Formula & Space group & Case & Method & Remark & Result & measured \\
\hline
Ni$_2$Ge$_3$ & C2/c, No. 15 & - & mBEEF & - & mean density of states in a window of roughly ±0.2 eV centred on E$_F$ 0.353 states/eV per atom & - \\
Ga$_3$Al$_2$N$_2$Sb$_3$ & I$\bar{4}$m2, No. 119 & - & TASK & - & mean density of states in a window of roughly ±0.2 eV centred on E$_F$ 0.304 states/eV per atom & - \\
Fe3Ni5 & Cmmm & - & DFT (PBEsol) & - & mean atomic volume 10.7 A^3/atom & - \\
Ti$_2$FePdSb$_2$ & I$\bar{4}$2d, No. 122 & under 2.5 GPa & MACE-MPA-0+D3(BJ) (machine-learned potential) & - & mean atomic volume 17.1 A^3/atom & - \\
Ga$_3$PAsSb & P3m1, No. 156 & uniaxial strain ε = +2% along [0001] & PET-MAD-S 1.6 (machine-learned potential) & - & mean atomic volume 24.2 A^3/atom & - \\
Cs3KAg2As2 & Pm & - & hybrid DFT (HSE06) & - & mean distance between the arsenic site and the 2 closest atoms 2.549 Å & - \\
Mg5ZrTa3 & C2/c & - & DFT (r2SCAN) & - & ρ 6.788 g/cm3; avg. NN distance r$_{NN}$ 2.842 Å; lattice parameter along the a axis 10.78 Å; unit-cell edge length b 10.20 Å; c-axis length 7.119 Å; ∠(a, c) of the conventional cell 109.2 deg & - \\
Nb2WTa5 & Imm2 & - & MACE-MPA-0 (machine-learned potential) & - & polycrystalline shear modulus in the Voigt-Reuss-Hill approximation 42.33 GPa; E$_{VRH}$ 119.1 GPa; Poisson's ratio (Voigt–Reuss–Hill average) 0.406; polycrystalline longitudinal elastic wave velocity v$_l$ 4.272 km s⁻¹; transverse sound velocity v$_t$ of the polycrystalline aggregate 1.696 km s⁻¹; Θ$_D$ (elastic) 218.4 K & - \\
TiGeO$_4$ & Cmmm, No. 65 & same cell size and shape as ZrGeO$_4$ & DFT (PBEsol) & doubtful & mean clamped-ion dielectric constant 6.674; directionally averaged long-wavelength refractive index 2.583 & - \\
VGe2 & I4/mmm & - & OFR2 & - & mean density of states in a window of roughly ±0.2 eV centred on E$_F$ 0.425 states/eV per atom; average Fermi velocity 4.933 10⁵ m/s & - \\
PtAu$_3$Pd$_3$Al & C2/c, No. 15 & - & BEEF-vdW & - & mean density of states in a window of roughly ±0.4 eV centred on E$_F$ 0.416 states/eV per atom & - \\
Nb3Mo3GaGe & R3 & - & HISS & - & calculated VBM–CBM gap 0.00 eV & - \\
A15 Mo3Si & Pm-3n & +3% biaxial strain in the (001) plane & DFT (PBEsol) & - & reflectivity at 589 nm 57.47 %; refractive index at 589 nm 4.139; refractive index at 193 nm 1.585; Im(ñ) at 193 nm 2.643 & - \\
Zn$_6$STe$_5$ & P3m1, No. 156 & - & hybrid DFT (HSE06) & - & calculated min. direct gap 1.477 eV; 50th-percentile optical transition energy 5.527 eV & - \\
MgGeN2 & R-3m & +1% uniaxial strain along [1-100], other dimensions held & r²SCAN+D3(BJ) & - & strain energy E$_s$ 1.411 meV/atom; uniaxial stress σ (positive in tension) 4.801 GPa & - \\
vacancy-ordered double perovskite Rb2SeBr6 & Fm-3m & +2.4% uniaxial strain along [111], other dimensions held & DFT (PBEsol) & - & strain energy E$_s$ 1.214 meV/atom; uniaxial stress σ (positive in tension) 0.535 GPa & - \\
Fe$_4$PtPd & F$\bar{4}$3m, No. 216 & uniaxial strain ε = +1% along [001] & EAM (force field) & - & strain energy E$_s$ 0.750 meV/atom; uniaxial stress σ (positive in tension) 1.937 GPa & - \\
Zn$_4$ScAlO$_7$ & P6$_3$/mmc, No. 194 & - & MACE-MPA-0 (machine-learned potential) & - & lowest zone-center optical phonon frequency (negative if imaginary) 26.15 cm⁻¹ & - \\
CoNi & R-3m & - & MS1 & - & magnetization M 1.23 μ_B/atom & Co0.5Ni0.5 (alloy, Fm-3m): saturation moment per atom = 1.14 μB \\
Ti$_3$VMo$_4$Pd$_4$ & Pmm2, No. 25 & - & DFT (r2SCAN) & - & ρ 9.112 g/cm3; avg. NN distance r$_{NN}$ 2.623 Å & - \\
GdNiSi & I4$_1$md, No. 109 & - & PBEsol+U & - & mean density of states in a window of roughly ±0.2 eV centred on E$_F$ 0.725 states/eV per atom; spin polarisation of the electronic states near the Fermi level 7.26 %; largest local spin magnetic moment μ$_{spin}$ 6.934 μB & - \\
Sr$_2$ZnBN$_3$ & P4/mmm, No. 123 & - & sX-LDA & - & calculated VBM–CBM gap 0.00 eV & - \\
skippenite (Bi$_2$Se$_2$Te) & R$\bar{3}$m, No. 166 & +1.5% equibiaxial strain in (11$\bar{2}$0) & rev-vdW-DF2 & - & mean atomic volume 31.4 A^3/atom & unstrained Bi2Se2Te (R-3m): volume = 29.43 Å³/atom (diffraction) \\
Zn$_2$MoO$_4$ & C2/c, No. 15 & - & hybrid DFT (HSE06) & doubtful: the cell may not be fully relaxed & calculated VBM–CBM gap 1.10 eV & - \\
WSi$_8$ & I4/mmm, No. 139 & - & MACE-MPA-0 (machine-learned potential) & - & lowest zone-center optical phonon frequency (negative if imaginary) -149.9 cm⁻¹ & - \\
Sb$_2$O$_2$Se & Immm, No. 71 & - & DFT (PBEsol) & without LO-TO splitting & top zone-centre optical mode 285 cm⁻¹ & - \\
In$_2$AlP$_2$As & P3m1, No. 156 & - & DFT (r2SCAN) & - & mean atomic volume 24.7 A^3/atom & - \\
MgHg$_2$S$_3$ & Cm, No. 8 & ordered Cm structure & TASK & - & 50th-percentile optical transition energy 5.764 eV & - \\
TaB & Fm$\bar{3}$m, No. 225 & same cell size and shape as TaC & PET-OMAD-S (machine-learned potential) & - & bulk modulus B$_0$ 332 GPa & unstrained TaB (Cmcm): bulk modulus = 302 GPa (compression measurement) \\
NbV$_2$C$_2$ & R$\bar{3}$m, No. 166 & - & BEEF-vdW & - & mean density of states in a window of roughly ±0.2 eV centred on E$_F$ 0.547 states/eV per atom & - \\
VReTe$_4$ & Cm, No. 8 & under 4 GPa & HSEsol & - & mean density of states in a window of roughly ±0.2 eV centred on E$_F$ 0.251 states/eV per atom & - \\
Pb$_2$OPo & P4/nmm, No. 129 & - & BEEF-vdW & - & average electron effective mass 0.42 mₑ & - \\